First-principles data

In experiments on unstrained BiVO4 (monoclinic scheelite (clinobisvanite), C2/c), the highest zone-centre phonon is 826 cm⁻¹ (powder, Raman spectroscopy). tetragonal scheelite BiVO4 (under biaxial strain of -1% in the (001) plane) was studied in r2SCAN meta-GGA (remark: without LO-TO splitting), where its highest optical phonon frequency at Γ equals 832 cm^-1.